NbPt$_{3}$S$_{8}$ (P-3m1) (+1.2% (0001) biaxial strain) was studied in r2SCAN+D3(BJ), where its lattice parameter a equals 3.549 Å, its unit-cell edge length c equals 21.04 Å, its ρ equals 6.763 g/cm³, its mean NN distance equals 2.417 Å, its shortest Pt nearest-neighbour distance equals 2.384 Å and its maximum distance from Pt to its first-shell neighbors equals 2.389 Å. Ta2MoS4Se2 (P-6m2) (-3% biaxial strain in the (0001) plane) was studied in r2SCAN+rVV10, where its lattice parameter a equals 3.221 Å, its unit-cell edge length c equals 19.47 Å, its ρ equals 7.060 g/cm³, its mean NN distance equals 2.468 Å, its shortest S nearest-neighbour distance equals 2.444 Å and its maximum distance from S to its first-shell neighbors equals 2.446 Å. Within r²SCAN, La4Pd3Rh (P-1) (-1% biaxial strain in the (001) plane) is found to have a lattice parameter a of 7.383 Å, a lattice parameter b of 7.399 Å, a unit-cell edge length c of 8.025 Å, a ρ of 8.134 g/cm³, a mean NN distance of 2.954 Å and a shortest La nearest-neighbour distance of 2.928 Å. Experiment gives unstrained C (phase not stated) a density of 3.52 g/cm³ (denser of two forms listed). Experiment gives unstrained C (rhombohedral graphite, R-3m) a = 2.46, c = 10.061 Å (hexagonal axes, X-ray diffraction). rhombohedral graphite (C) (R-3m) (-2% uniaxial strain along [0001]) was studied in r2SCAN+rVV10, where its lattice parameter a equals 2.457 Å, its unit-cell edge length c equals 9.825 Å, its ρ equals 2.329 g/cm³, its mean NN distance equals 1.419 Å, its shortest C nearest-neighbour distance equals 1.419 Å and its maximum distance from C to its first-shell neighbors equals 1.419 Å. Within HSE, Li$_{2}$HgSnS$_{2}$Te$_{2}$ (C2) is found to have a lattice parameter a of 8.611 Å, a lattice parameter b of 11.84 Å, a unit-cell edge length c of 6.000 Å, a ρ of 4.913 g/cm³, a mean NN distance of 2.546 Å and a conventional unit-cell parameter β of 133.9 deg. Within HSE06+D3, SnGe$_{2}$SSe$_{5}$ (Cm) (+0.8% (001) biaxial strain) is found to have a lattice parameter a of 6.345 Å, a lattice parameter b of 10.96 Å, a unit-cell edge length c of 6.255 Å, a ρ of 5.276 g/cm³, a mean NN distance of 2.513 Å and a shortest Se nearest-neighbour distance of 2.536 Å. C$_{4}$S$_{6}$ (P2$_{1}$/c) (at 1.5 GPa) was studied in r2SCAN+D3(BJ), where its lattice parameter a equals 7.198 Å, its lattice parameter b equals 10.30 Å, its unit-cell edge length c equals 9.629 Å, its ρ equals 2.334 g/cm³, its mean NN distance equals 1.601 Å and its shortest C nearest-neighbour distance equals 1.376 Å. In the lab, C26H8F4N4S2 (P21/c) shows a = 7.963, b = 7.062, c = 19.111 Å (on the paper's own axes). Within HSE06+D3, C$_{26}$H$_{8}$F$_{4}$N$_{4}$S$_{2}$ (P2$_{1}$/c) is found to have a lattice parameter a of 7.910 Å, a lattice parameter b of 7.129 Å, a unit-cell edge length c of 18.91 Å, a ρ of 1.629 g/cm³, a mean NN distance of 1.239 Å and a conventional unit-cell parameter β of 99.25 deg. Zr$_{6}$FeGaSn (P-6) was studied in r²SCAN, where its lattice parameter a equals 7.944 Å, its unit-cell edge length c equals 3.393 Å, its ρ equals 7.088 g/cm³, its mean NN distance equals 2.763 Å, its shortest Sn nearest-neighbour distance equals 3.041 Å and its maximum distance from Sn to its first-shell neighbors equals 3.393 Å. Within r²SCAN, Pb$_{3}$Sn$_{3}$S$_{4}$Se$_{2}$ (P3m1) (under uniaxial strain of -1% in the [11-20] direction) (remark: doubtful: the cells may differ in a second way, such as a distortion that only some of them made, so their differences needn't come from the stated change) is found to have a lattice parameter a of 4.266 Å, a unit-cell edge length c of 20.73 Å, a ρ of 6.532 g/cm³, a mean NN distance of 2.836 Å, a shortest Pb nearest-neighbour distance of 2.872 Å and a maximum distance from Pb to its first-shell neighbors of 3.141 Å. In$_{3}$Ga$_{3}$PSb$_{5}$ (Pmm2) was studied in GGA-PBEsol, where its lattice parameter a equals 5.515 Å, its lattice parameter b equals 5.565 Å, its unit-cell edge length c equals 9.277 Å, its ρ equals 6.960 g/cm³ and its mean NN distance equals 2.846 Å. Within r²SCAN, InPd$_{6}$Te (P4/mmm) (under uniaxial strain of +1% in the [110] direction) is found to have a lattice parameter a of 4.034 Å, a unit-cell edge length c of 8.036 Å, a ρ of 11.19 g/cm³, a mean NN distance of 2.833 Å, a shortest Pd nearest-neighbour distance of 2.832 Å and a maximum distance from Pd to its first-shell neighbors of 2.869 Å. Measurements on Sb2Te3 (trigonal, R-3m) find a density of 6.47 g/cm³. Sb$_{2}$Te$_{3}$ (Fdd2) was studied in GGA-PBEsol, where its lattice parameter a equals 13.18 Å, its lattice parameter b equals 13.73 Å, its unit-cell edge length c equals 7.063 Å, its ρ equals 6.510 g/cm³ and its mean NN distance equals 2.957 Å. Within r²SCAN, ZrCoZn$_{5}$ (P4/mmm) is found to have a lattice parameter a of 4.183 Å, a unit-cell edge length c of 6.235 Å, a ρ of 7.260 g/cm³ and a mean NN distance of 2.543 Å. Ga$_{3}$Se$_{2}$S (P3m1) (-0.75% (0001) biaxial strain) was studied in HSE06+D3, where its lattice parameter a equals 3.675 Å, its unit-cell edge length c equals 24.39 Å, its ρ equals 4.647 g/cm³, its mean NN distance equals 2.407 Å, its shortest Ga nearest-neighbour distance equals 2.355 Å and its maximum distance from Ga to its first-shell neighbors equals 2.457 Å. Within r²SCAN, Sn$_{3}$Zn$_{2}$Te$_{5}$ (R-3m) (at 4 GPa) is found to have a lattice parameter a of 4.203 Å, a unit-cell edge length c of 52.10 Å, a ρ of 7.028 g/cm³, a mean NN distance of 2.966 Å, a shortest Te nearest-neighbour distance of 2.865 Å and a maximum distance from Te to its first-shell neighbors of 3.072 Å.